DFT results

AlMoMn2 [Fm-3m] was studied in r2SCAN, where its site-resolved magnetic moment (Mn) equals 3.39 μ_B, its site-resolved magnetic moment (Mo) equals -1.13 μ_B and its site-resolved magnetic moment (Al) equals -0.06 μ_B.
Within r2SCAN+U, UPO4Cl [Cmcm] is found to have a site-resolved magnetic moment (U) of 1.68 μ_B.
Within r2SCAN, In3FeY8 [P63mc] is found to have a site-resolved magnetic moment (Fe) of 2.48 μ_B.
BaCrCdH6 [P-6m2] was studied in r2SCAN, where its site-resolved magnetic moment (Cr) equals 1.90 μ_B.
Within r2SCAN, Ta2Cr3Co [R-3m] is found to have a site-resolved magnetic moment (Cr) of 0.59 μ_B and a site-resolved magnetic moment (Co) of 1.62 μ_B.
VLaS3 [Pnma] was studied in r2SCAN, where its site-resolved magnetic moment (V) equals 1.68 μ_B.
Within r2SCAN+U+rVV10, CoCsSbCl6 [P312] is found to have a site-resolved magnetic moment (Co) of 2.68 μ_B and a site-resolved magnetic moment (Cl) of 0.03 μ_B.
NbLiRbBr6 [P-31c] was studied in r2SCAN+rVV10, where its site-resolved magnetic moment (Nb) equals 0.71 μ_B.
CsEuCr2O8 [P-3m1] was studied in r2SCAN, where its site-resolved magnetic moment (Eu) equals 5.93 μ_B.
Within r2SCAN, PtFe2Ti [P4/mmm] is found to have a site-resolved magnetic moment (Ti) of -0.93 μ_B, a site-resolved magnetic moment (Fe) of 2.60 μ_B and a site-resolved magnetic moment (Pt) of 0.09 μ_B.
RhSrF6 [R-3] was studied in r2SCAN, where its site-resolved magnetic moment (Rh) equals 0.58 μ_B.
Within r2SCAN+U, FeCa2O4 [Pbam] is found to have a site-resolved magnetic moment (Fe) of 3.34 μ_B.
Rb2PuBr2Cl4 [C2/m] was studied in r2SCAN+U, where its site-resolved magnetic moment (Pu) equals 3.88 μ_B and its site-resolved magnetic moment (Br) equals -0.03 μ_B.
Within r2SCAN+rVV10, Nb6AmKCl18 [R3] is found to have a site-resolved magnetic moment (Am) of 6.01 μ_B.
Within r2SCAN, AgPd14Ni [Amm2] is found to have a site-resolved magnetic moment (Ni) of 1.27 μ_B.
PuCaSr2O6 [P21/c] was studied in r2SCAN, where its site-resolved magnetic moment (Pu) equals 2.04 μ_B.
Within r2SCAN, AlCo3 [Cmcm] is found to have a site-resolved magnetic moment (Al) of -0.05 μ_B.
Np2UCs3S6 [C2/m] was studied in r2SCAN+rVV10, where its site-resolved magnetic moment (U) equals 2.53 μ_B and its site-resolved magnetic moment (Np) equals 3.66 μ_B.
Mn2VGa [P4/mmm] was studied in r2SCAN, where its site-resolved magnetic moment (Mn) equals 3.41 μ_B, its site-resolved magnetic moment (V) equals -2.00 μ_B and its site-resolved magnetic moment (Ga) equals -0.12 μ_B. Experimentally, Mn2VGa (Fm-3m) has an ordered moment of 1.28 μB (for Mn, with roughly 8% anti-site disorder, at 6 K, by neutron diffraction) and an ordered moment of 0.7 μB (for V, with roughly 8% anti-site disorder, at 6 K, by neutron diffraction).
Within r2SCAN+U, hexagonal MnK2F6 is found to have a site-resolved magnetic moment (Mn) of 2.50 μ_B.
Within r2SCAN+rVV10, RaVSe3 [Cmc21] is found to have a site-resolved magnetic moment (V) of 1.12 μ_B.
Within r2SCAN, PaCeSr2O6 [P21/c] is found to have a site-resolved magnetic moment (Ce) of 0.93 μ_B.
Within r2SCAN, AmS2O9 [P-1] is found to have a site-resolved magnetic moment (Am) of 2.53 μ_B.
Pd3FeLi2O8 [R-3m] was studied in r2SCAN, where its site-resolved magnetic moment (Fe) equals 3.89 μ_B and its site-resolved magnetic moment (Pd) equals -0.18 μ_B.